Simulation summary

magnesium phosphide Mg3P2 in Pn-3m, cubic, (111) surface plane, 10.4 Å film by r2SCAN meta-GGA → theoretical band gap 1.75 eV; vs expt.: bulk Mg3P2 (Ia-3): band gap = 1.6 eV (approximate value)
AlGaPAs in Cm by HSE06@PBE → theoretical band gap 2.02 eV
rubidium palladium platinum carbide Rb4PdPtC4 in C2/m, monoclinic by r2SCAN meta-GGA → theoretical band gap 1.45 eV
InGa2PAs2(11-20) in P3m1, trigonal, 6.2 Å film by PBE0 → theoretical band gap 1.71 eV
2H-SiC(10-10) in P6_3mc, hexagonal, 8.0 Å film, hydrogen-capped by DFT (PBE) → theoretical band gap 2.99 eV; vs expt.: bulk SiC (2H, P63mc): band gap = 3.33 eV
potassium sodium selenide KNaSe in F-43m, cubic by RPBE → theoretical band gap 2.30 eV
Hf5Zr intermetallic in P-6m2, hexagonal, (11-20) surface plane, 9.5 Å film by DFT (PBEsol) → theoretical band gap 0.00 eV
tantalum arsenide TaAs in I4_1md, tetragonal, (100) surface plane, 3.5 Å film by DFT (PBE) (remark: doubtful: the gap is so narrow that the bands may be crossed or inverted) → theoretical band gap 0.12 eV
lithium tantalum niobium oxide Li2TaNbO6 in R-3, rhombohedral, (11-20) surface plane, 10.4 Å film by HSE06@PBE (remark: doubtful: the cells may differ in a second way, such as a distortion that only some of them made, so their differences needn't come from the stated change) → theoretical band gap 5.14 eV
hafnium oxide HfO2, (100)-oriented film, about 10 Å thick, with Se for the outermost O by DFT (PBEsol) → theoretical band gap 0.73 eV
CoAuAgGa intermetallic in P4mm, tetragonal, (110) surface plane, 4.1 Å film by vdW-DF-C09 → theoretical band gap 0.00 eV
Ga5As4Sb in R3m, rhombohedral by AM05 → theoretical band gap 0.00 eV
Mg6SiSnGe in Imm2 by DFT (PBE) (remark: doubtful: the gap is so narrow that the bands may be crossed or inverted) → theoretical band gap 0.07 eV
Au(110) in Im-3m, cubic, 11.5 Å film by PBE+D3(BJ) → theoretical band gap 0.00 eV; vs expt.: bulk Au (phase not stated): band gap = 0 eV (a metal, no gap)
GaBAs2 in R3m, (11-20) surface, 3.7 Å film by GLLB-SC → theoretical band gap 2.31 eV
Lu4S5O in C2, monoclinic by DFT (PBEsol) → theoretical band gap 2.18 eV
β-Ge3N4 in P63/m by HSE06@PBE → theoretical band gap 3.30 eV
Sb2Se2Te in R3m by HSE06 hybrid DFT → theoretical band gap 0.61 eV
alpha-V2O5(010), 11.5 Å film by HSE06 hybrid DFT → theoretical band gap 2.58 eV; vs expt.: bulk V2O5 (Pmmn): band gap = 2.3 eV
zinc indium aluminum oxide ZnInAlO4 in Imma, orthorhombic by HSE06 hybrid DFT → theoretical band gap 3.87 eV
wurtzite CdS(11-20) in P6_3mc, hexagonal, 8.3 Å film by PBEsol+D3(BJ) → theoretical band gap 2.08 eV; vs expt.: bulk CdS (greenockite, P63mc): band gap = 2.4 eV
yttrium aluminum indium nitride Y2Al3In3N8 in R-3m, rhombohedral by PW91 → theoretical band gap 1.40 eV
TiMo intermetallic in Cmmm, orthorhombic, (100) surface plane, 7.9 Å film by optB86b-vdW → theoretical band gap 0.00 eV
orthorhombic tridymite (SiO2) in C222_1, orthorhombic, (110) surface plane, 13.2 Å film by PBE+D3 → theoretical band gap 1.82 eV; vs expt.: bulk SiO2 (phase not stated): band gap = 9.0 eV (300 K)
rubidium lanthanum sulfide RbLaS2 in R-3m, rhombohedral by TPSS → theoretical band gap 2.74 eV; vs expt.: RbLaS2 (R-3m): band gap = 3.84 eV (doped, band edge in photoluminescence excitation)
rock-salt AlAs(001), 7.9 Å film by PBE+D3(BJ) → theoretical band gap 0.00 eV; vs expt.: bulk AlAs (cubic, F-43m): band gap = 2.16 eV (indirect)
Na2HF(110) in P4/mmm, tetragonal, 7.0 Å film by HSE06@PBE → theoretical band gap 4.60 eV
YNi2Pt3 intermetallic in Cmmm, orthorhombic by DFT (PBE) → theoretical band gap 0.00 eV
CsCl-type AuMg by LDA (VWN) → theoretical band gap 0.00 eV
hafnium titanium carbide HfTiC in R3m, rhombohedral, (11-20) surface plane, 7.9 Å film by DFT (PBEsol) → theoretical band gap 0.00 eV
AgO4I(110) in I-42m, tetragonal, 14.7 Å film by HSE06@PBE → theoretical band gap 1.97 eV; vs expt.: bulk AgO4I (I41/a): optical gap = 1.69 eV (powder, direct, UV-vis diffuse reflectance)
Pb2SSe(110) in P4/mmm, tetragonal, 12.0 Å film by WC → theoretical band gap 1.13 eV; vs expt.: bulk PbS0.5Se0.5 (alloy, Fm-3m): band gap = 0.33 eV (300 K)